{"formula": "AlN", "sg": "P63/mmc", "case": "started as NiAs type", "xc": "rSCAN", "V/N [Å³ per atom]": 8, "experiment": "AlN (P63mc): volume 10.43 Å³/atom (diffraction)"}
{"formula": "gallium telluride (GaTe)", "case": "2D form, biaxial in-plane strain ε = +2.4%", "xc": "LDA", "frequency of the lowest Γ-point optical mode (negative values denote imaginary frequencies) [1/cm]": 44.25}